Computed values

## NaCu3MnS4 (space group P-43m)
r2SCAN meta-GGA results
plasma frequency: 1.16 eV
rms Fermi velocity: 1.62 ×10⁵ m/s
resistivity times mean free path: 68.6 ×10⁻¹⁶ Ω m²
spin polarisation of current: 100 %

## B1 LaN
r2SCAN meta-GGA results
bulk modulus: 132 GPa
experiment: bulk modulus = 135 GPa (rocksalt (B1), powder, 300 K, high-pressure XRD)

## Mn1 O8 P2 Sr1 Zn1 (space group P-1)
r²SCAN+U results
mean Bader basin volume (Sr): 17.2 Å³
mean Bader basin volume (Zn): 10.0 Å³
mean Bader basin volume (Mn): 10.0 Å³
mean Bader basin volume (P): 2.8 Å³
mean Bader basin volume (O): 14.5 Å³

## PrHI2 (space group R3m)
r²SCAN+rVV10 results
formation energy: -1.44 eV/atom

## Cr1 Cs1 S4 Sn1 (space group Pm)
r²SCAN+rVV10 results
sizes of spin moments (with spin-orbit coupling, Cr): 2.77 μB

## As2 Ca1 Rh5 (space group Immm)
r2SCAN meta-GGA results
interband ε2 (3 eV): 12
interband ε2 (5 eV): 5.8

## RbKSeS (space group P3m1)
r²SCAN+rVV10 results
quadrupole coupling size (K): 1.13 MHz
highest NQR line (K): 0.567 MHz
field gradient Vzz (Se): 64.7 ×10²¹ V/m²
field gradient's asymmetry (Se): 0.00
field gradient Vzz (S): 27.5 ×10²¹ V/m²
field gradient's asymmetry (S): 0.00

## Hf1 Ir1 Rh1 Sn1 (space group I-4m2)
r2SCAN meta-GGA results
permittivity at 633 nm (ε1): 9.3
permittivity at 633 nm (ε2): 19

## Co4 O9 Ta2 (space group P-3c1)
r²SCAN+U results
electron effective mass: 13.00 m_e

## Ag4 Ga1 La1 (space group F-43m)
r2SCAN meta-GGA results
mean Bader charge (La): 1.54 e
mean Bader charge (Ag): -0.30 e
mean Bader charge (Ga): -0.35 e

## Ga2 Sn3 Sr2 (space group Cmcm)
r2SCAN meta-GGA results
calculated band gap: 0.00 eV

## Bi1 Hf5 (space group Cmmm)
r2SCAN meta-GGA results
unscreened plasma energy of free electrons: 2.85 eV
least unscreened plasma energy over polarisations: 2.52 eV
lowest plasmon: 17.03 eV
sunlight absorbed by an opaque piece: 44 %
daylight through a 10 nm film: 24 %
width of hyperbolic range: 0.00 eV

## Br2 Li4 S1 (space group P4122)
r2SCAN meta-GGA results
mean Bader basin volume (Li): 4.0 Å³
mean Bader basin volume (S): 42.0 Å³
mean Bader basin volume (Br): 47.2 Å³

## Cd1 S1 Te4 Zn4 (space group Imm2)
r²SCAN+rVV10 results
mean Bader basin volume (Cd): 22.4 Å³
mean Bader basin volume (Zn): 16.3 Å³
mean Bader basin volume (Te): 39.4 Å³
mean Bader basin volume (S): 28.5 Å³

## Sc2Ru3Ir (space group P63/mmc)
r2SCAN meta-GGA results
resistivity times mean free path along worst axis: 15.9 ×10⁻¹⁶ Ω m²

## B2 Ba1 O7 Sc2 (space group R32)
r2SCAN meta-GGA results
electrons per atom (filled shells, O 2p): 5.0
band centre from the valence band top (filled shells, O 2p): -2.23 eV